Simulation summary

GaZn₂O₂N [Cmc2₁]; hybrid DFT (HSE06); calculated VBM–CBM gap 2.61 eV
alpha-germanium selenide; hybrid DFT (HSE06); calculated VBM–CBM gap 1.36 eV [experiment: band gap 1.0 eV (single crystal, optical absorption)]
sulvanite-type Cu3TaSe4 [P-43m]; DFT (r2SCAN); calculated VBM–CBM gap 1.78 eV [experiment: band gap 2.35 eV (sulvanite)]
BaZn2O3 [Cmc21]; r²SCANh; calculated VBM–CBM gap 3.29 eV
HfGeTe₃ [Pnma]; HSE06+D3; calculated VBM–CBM gap 0.53 eV
ZrGe₂O₆ [P-31m]; hybrid DFT (HSE06); calculated VBM–CBM gap 5.33 eV
Rh2TeO6 [Pnnm]; r²SCANh; calculated VBM–CBM gap 1.38 eV
GaZnBa₃ [Cmcm]; r²SCAN+rVV10; calculated VBM–CBM gap 0.00 eV
bcc barium; DFT (r2SCAN); calculated VBM–CBM gap 0.00 eV [experiment: band gap 0 eV (a metal, no gap)]
zinc tin nitride [P3m1]; hybrid DFT (HSE06); calculated VBM–CBM gap 1.71 eV
Al₂BiNdO₆ [Imm2]; hybrid DFT (HSE06) (remark: 4f levels left out); calculated VBM–CBM gap 4.11 eV
AlCdAgTe₃ [C222]; hybrid DFT (HSE06); calculated VBM–CBM gap 1.59 eV
CaAl2P2 [P63/mmc]; GW (G₀W₀@r²SCAN); calculated VBM–CBM gap 1.23 eV
SnCdTeO₆ [P312]; hybrid DFT (HSE06); calculated VBM–CBM gap 3.31 eV
In₂BaTe₂S₂ [Cccm]; hybrid DFT (HSE06); calculated VBM–CBM gap 2.53 eV
In4SeS5 [Pmmn]; r²SCAN+rVV10; calculated VBM–CBM gap 0.79 eV
Sn₂Si₂O₇ [P-1]; hybrid DFT (HSE06); calculated VBM–CBM gap 4.04 eV
β-lithium metatitanate; GW (G₀W₀@r²SCAN); calculated VBM–CBM gap 5.34 eV
tungsten trioxide [P2₁/c]; hybrid DFT (HSE06); calculated VBM–CBM gap 3.11 eV [experiment: WO3 (phase not stated): band gap 2.8 eV (orthorhombic)]
TaCuO₃ [C2/m]; PBE0; calculated VBM–CBM gap 3.74 eV [experiment: TaCuO3 (R-3c): band gap 2.23 eV (powder, diffuse reflectance)]
HfSnO4 [Cmmm]; hybrid DFT (HSE06); calculated VBM–CBM gap 4.17 eV
Bi₄Zn₂Sr₃ [C2/m]; r²SCAN+rVV10; calculated VBM–CBM gap 0.00 eV
Zn₂CdCa₂S₅ [I-4m2]; hybrid DFT (HSE06); calculated VBM–CBM gap 3.09 eV
La₂OS₂ [P2₁/c]; DD-RSH-CAM with spin-orbit coupling; calculated VBM–CBM gap 3.74 eV
USr₃N₄ [Fmm2]; hybrid DFT (HSE06); calculated VBM–CBM gap 2.46 eV
Mo₄Y₂O₁₅ [P-1], without spin polarization; r²SCAN+U; calculated VBM–CBM gap 2.86 eV [experiment: Mo4Y2O15 (P21/c): optical gap 3.5 eV (roughly, from a Tauc plot for an indirect gap, at an unstated temperature, by diffuse reflectance, on a powder)]
ZnHgTeSe [R3m]; HSE06 with spin-orbit coupling; calculated VBM–CBM gap 0.39 eV
ScZnCsS₃ [Cmcm]; r²SCAN+rVV10; calculated VBM–CBM gap 2.42 eV
strontium zinc tantalate [P-3m1]; hybrid DFT (HSE06); calculated VBM–CBM gap 5.00 eV
Cr₂CoCaBa₂F₁₄ [C2/c]; r²SCAN+U; calculated VBM–CBM gap 3.68 eV
SrWN3 [P1]; G0W0 with spin-orbit coupling; calculated VBM–CBM gap 1.93 eV
Zn(IO₃)₂·H₂O [P2₁/c]; r²SCAN0; calculated VBM–CBM gap 6.30 eV